HfSnO4 (#14) by PW91 (remark: doubtful: it includes the strain energy of another functional's geometry) → E_form -2.67 eV per atom
WS2, sheet, two layers, parallel, S over W by r2SCAN+rVV10 → theoretical bandgap 1.49 eV
lithium oxide chloride (#221) by LDA (remark: doubtful: it includes the strain energy of another functional's geometry) → E_form -2.05 eV per atom
NbMoSe4 (#8) by PBE+D3(BJ) → E_form -0.76 eV per atom
AgPd (#156), (2,2) superlattice by PBE → cell volume per atom 16.5 Å³ per atom
CdHgAs4 (F222), 1 + 1 superlattice by r²SCAN → E_form -0.06 eV per atom
2H-tungsten(IV) selenide (#194) by GLLB-SC → hole effective mass mh* harmonically averaged over directions 0.862 m_e; vs experiment: WSe2 (1H monolayer, P63/mmc): hole mass = 0.4 m_e (monolayer, doped, scanning SET compressibility)
LaGe2 (P6/mmm) by PBE (remark: doubtful: it includes the strain energy of another functional's geometry) → E_form -0.60 eV per atom
Be2Fe2CoNiSi2 (P-4m2), 1 + 1 superlattice by PBEsol → density ρ 6.660 g/cm^3, avg. NN distance rNN 2.298 angstrom, cell parameter a 3.766 angstrom, c-axis lattice parameter 5.335 angstrom, average distance from Co to its 8 nearest neighbors 2.288 angstrom, average distance from Ni to its 8 nearest neighbors 2.327 angstrom
hafnium orthosilicate (#65) by PBEsol → cell volume per atom 10.1 Å³ per atom; vs experiment: HfSiO4 (I41/amd): volume = 10.73 Å³/atom (diffraction)
BaNi2AsP (#67), (2,2) superlattice by PBE → cell volume per atom 19.6 Å³ per atom
TiPtSi (#216) by LDA → electron effective mass m* 0.52 m_e
MnP-type palladium monogermanide by PBE → cell volume per atom 16.6 Å³ per atom; vs experiment: volume = 15.75 Å³/atom (diffraction)
AsSbSe2Te, isolated sheet, bilayer, one layer rotated by 180°, Se directly above Se by vdW-DF-cx → theoretical lowest direct band-gap energy E_dir 0.507 eV
Na6BiP (#187), (1,1) superlattice by r2SCAN+D3(BJ) (remark: doubtful: it includes the strain energy of another functional's geometry) → E_form -0.48 eV per atom
HgGeSe2, isolated sheet by HSE06@PBE (remark: doubtful) → electron affinity χ 5.30 eV
SnPbSi2CGe3 (#6), (2,2) superlattice by PBE (remark: doubtful) → density of states within about 0.4 eV of the Fermi energy 0.227 states/eV per atom
TaAsP (#59), (2,2) superlattice by PET-OMAD-S (machine-learned potential) → E_form -0.46 eV per atom
GaPO4 (C2221) by r²SCAN (remark: doubtful) → hole effective mass mh* harmonically averaged over directions 3.323 m_e
NaLiSe2 (#194) by PBEsol → hole effective mass mh* harmonically averaged over directions 0.649 m_e
ZrS2, sheet, two layers, turned 180°, S over Zr by LDA (remark: doubtful) → electron affinity χ 5.69 eV
Rb2Li2SeS (#25), (3,3) superlattice by r²SCAN → hole effective mass mh* harmonically averaged over directions 1.144 m_e
CrFeCN (#156), (1,1) superlattice by LDA → magnetic moment per atom 0.53 μB/atom
Cs2IBr (#123), (1,1) superlattice by PBEsol → hole effective mass mh* harmonically averaged over directions 0.746 m_e